With r²SCAN, we obtain for In4KS5 (space group C2/m) an average volume per atom of 26 Å^3/atom.
With r²SCAN+U, we obtain for Mo2O8RbV (space group P-3m1) an average volume per atom of 18 Å^3/atom.
Calculations on Al3LuMgNi (space group Cmcm) with PBE yield an average volume per atom of 18 Å^3/atom.
When ClNaO4 (Cmcm) is measured, the volume is 13.58 Å³/atom (diffraction). Calculations on anhydrite-type ClNaO4 with optB86b-vdW yield an average volume per atom of 13 Å^3/atom.
In the lab, F4Pt (Fdd2) shows a volume of 12.71 Å³/atom (293 K, diffraction). Calculations on F4Pt (space group Fdd2) with r²SCAN+rVV10 yield an average volume per atom of 12 Å^3/atom.
Calculations on LiBaCuS2 (space group P4/nmm) with r²SCAN+rVV10 yield an average volume per atom of 19 Å^3/atom.
With r²SCAN, we obtain for CoH8Pu (space group Fm-3m) an average volume per atom of 7 Å^3/atom.
With r²SCAN+rVV10, we obtain for SrN (space group P-62m) (no spin) an average volume per atom of 17 Å^3/atom.
Calculations on KLi2NbO4 (space group Cc) with r²SCANh yield an average volume per atom of 13 Å^3/atom.
Measurements on BrNTi (Pmmn) find a volume of 18.26 Å³/atom (diffraction). Calculations on alpha-BrNTi with vdW-DF3-opt2 yield an average volume per atom of 18 Å^3/atom.
Calculations on I4K2Pd (space group P4/mmm) with r²SCAN+rVV10 yield an average volume per atom of 41 Å^3/atom.
In experiments on BaCuF4 (Cmc21), the volume is 14.46 Å³/atom (diffraction). With r²SCAN, we obtain for BaCuF4 (space group R-3) an average volume per atom of 16 Å^3/atom.
With r²SCAN, we obtain for CsCaCl3 (space group P63/mmc) an average volume per atom of 33 Å^3/atom.
With r²SCAN+rVV10, we obtain for CaMg4P4Zn (space group P3m1) an average volume per atom of 20 Å^3/atom.
Calculations on AlH6LiRb2 (space group P-3m1) with r²SCAN yield an average volume per atom of 15 Å^3/atom.
Calculations on N6OSi4W (space group P-6m2) with r²SCAN+rVV10 yield an average volume per atom of 10 Å^3/atom.
With r²SCAN+rVV10, we obtain for GeSe4Zn2 (space group I-42m) an average volume per atom of 24 Å^3/atom.
Calculations on Cu6La2Zn11 (space group R-3m) with r²SCAN yield an average volume per atom of 15 Å^3/atom.
With r²SCAN, we obtain for CeRuP (space group I41md) an average volume per atom of 19 Å^3/atom.
With r²SCAN+U+rVV10, we obtain for AgBr4Mn (space group P2_1/c) an average volume per atom of 27 Å^3/atom.
With r²SCAN, we obtain for AlCuLa2O6 (space group R-3) an average volume per atom of 11 Å^3/atom.
Experiment gives CoO4S (Pnma) a volume of 11.45 Å³/atom (diffraction). With r²SCAN+U, we obtain for α-CoO4S an average volume per atom of 11 Å^3/atom.
With r²SCAN, we obtain for NaBS2O8 (space group P-4) an average volume per atom of 12 Å^3/atom.
Calculations on Ca2FeAlO5 (space group Ima2) with r²SCAN yield an average volume per atom of 12 Å^3/atom.